Calculated properties

formula & symmetry & system & theory & remark & result & measured \\
\hline
InLiNaSbS₄ & #10 & - & HSE06 hybrid DFT & - & theoretical smallest direct gap 2.165 eV; hole effective mass (harmonic mean over directions) 0.575 m_0 & - \\
SnAu₃ & #59 & - & DFT (PBEsol) & - & density of states within about 0.2 eV of the Fermi energy 0.257 states/eV per atom & - \\
Al₂Si₂P₃Br₃ & - & two-dimensional crystal & N12-SX & - & theoretical smallest direct gap 3.493 eV & - \\
GaHgZnV & #38 & - & HSE06 hybrid DFT & - & theoretical band-gap energy 0.0 eV & - \\
Ni₄HfS₄ & #121 & - & r2SCAN meta-GGA & - & density of states within about 0.2 eV of the Fermi energy 0.836 states/eV per atom; modulus of rigidity (Hill average) 28.95 GPa; Young's modulus (Voigt–Reuss–Hill average) 79.84 GPa; elastic stiffness constant C11 149.9 GPa; elastic stiffness constant C12 82.40 GPa; elastic stiffness constant C13 95.34 GPa & - \\
Ti4PtSe10 & P-3m1 & - & rev-vdW-DF2 & - & atomic volume 22 Å^3/atom & - \\
NiPtCo₄ & #25 & - & DFT (PBEsol) & - & theoretical band-gap energy 0.0 eV & - \\
Fe6GaAl5 & Cmmm & spins alternating (001) planes & r2SCAN meta-GGA & - & net magnetization 0.0 μB per atom & - \\
C4H4Br2HgN2 & C2/c & - & r2SCAN+D3(BJ) & doubtful & hole effective mass (harmonic mean over directions) 0.933 m_0 & - \\
PtNbSSe₃ & #156 & - & r2SCAN meta-GGA & doubtful: it includes the strain energy of another functional's geometry & formation energy from the elements -0.7 eV per atom & - \\
Al₃ScN₄ & #160 & -2.25% biaxial strain in the (11-20) plane & HSE06 hybrid DFT & - & theoretical smallest direct gap 4.428 eV; elastic strain energy 14.79 meV/atom; direction-averaged in-plane stress σ_ip (positive for tension) -9.131 GPa & - \\
La₃AsOS₂ & #12 & - & HSE06 hybrid DFT & - & theoretical smallest direct gap 0.902 eV & - \\
AlIn₃As₂Sb₂ & #38 & - & PET-OMat-S (machine-learned potential) & - & Debye temperature from elastic wave velocities 226.3 K & - \\
Zn9Ni2Au & P4/mmm & - & PBEsol+SOC & - & density of states within about 0.4 eV of the Fermi energy 0.309 states/eV per atom & - \\
InAu₄Ca₅ & #123 & - & HSE06 hybrid DFT & - & theoretical band-gap energy 0.0 eV & - \\
BaAgPS4 & I-4 & - & MGGAC & - & hole effective mass (harmonic mean over directions) 2.666 m_0; median optical transition energy E_med 7.317 eV & - \\
Zn₂Ga₂Co₃ & #166 & - & DFT (PBEsol) & - & atomic volume 13 Å^3/atom & - \\
LaH₂Cl & #166 & - & PET-OMAD-S+D3(BJ) (machine-learned potential) & without LO-TO splitting & ω_max(Γ) 1096 1/cm & - \\
Ag2ScAlS2Te2 & C2 & on the lattice of Ag2AlGaS2Te2 & TASK & - & theoretical band-gap energy 2.1 eV & - \\
Al₄InAs₄Sb & #119 & - & HSE06 hybrid DFT & - & theoretical band-gap energy 1.6 eV & - \\
Cr₃HfN₂ & #99 & - & optB86b-vdW & doubtful & density of states within about 0.2 eV of the Fermi energy 0.439 states/eV per atom; spin polarisation near the Fermi level -24.07 %; maximum spin magnetic moment on a single atom 2.496 μB & - \\
PbGe₂SeTe₂ & #139 & - & HSE06 hybrid DFT & - & theoretical smallest direct gap 0.832 eV & - \\
wurtzite-derived Mg₂PN₃ & - & - & N12 & - & atomic volume 10 Å^3/atom & volume = 10.87 Å³/atom (diffraction) \\
TiHfC & #160 & - & WC & doubtful: it includes the strain energy of another functional's geometry & formation energy from the elements -0.7 eV per atom & - \\
ZnPo & P63mc & +1% biaxial strain in the (0001) plane & r2SCAN meta-GGA & - & ε_zz (z normal to the (0001) plane) -0.530 % & - \\
Hf₃SnPb₂O₉ & #65 & on the lattice of Pb2SnTi3O9 & evGW@r2SCAN & - & theoretical smallest direct gap 2.736 eV; median optical transition energy E_med 7.254 eV & - \\
C₇H₆N₄Se & #2 & - & DFT-LDA & doubtful & electron band mass 6.47 m_0 & - \\
chromium antimonate & #65 & - & HSE06 hybrid DFT & - & net magnetization 0.5 μB per atom & - \\
Ti₂Hf₃S₅Se₅ & #8 & -3% biaxial strain in the (010) plane & r2SCAN+D3(BJ) & doubtful: the gap is so narrow that the bands may be crossed or inverted & theoretical smallest direct gap 0.151 eV & - \\
K2Zr2O5 & C2/m & on the lattice of K2Ti2O5 & r2SCAN meta-GGA & - & theoretical smallest direct gap 4.571 eV & - \\
Ba2PbWO6 & C2/m & - & r2SCAN meta-GGA & - & theoretical band-gap energy 2.2 eV & - \\
MnP-type zirconium monotelluride & - & - & DFT (PBEsol) & - & atomic volume 24 Å^3/atom & volume = 24.20 Å³/atom (293 K, diffraction) \\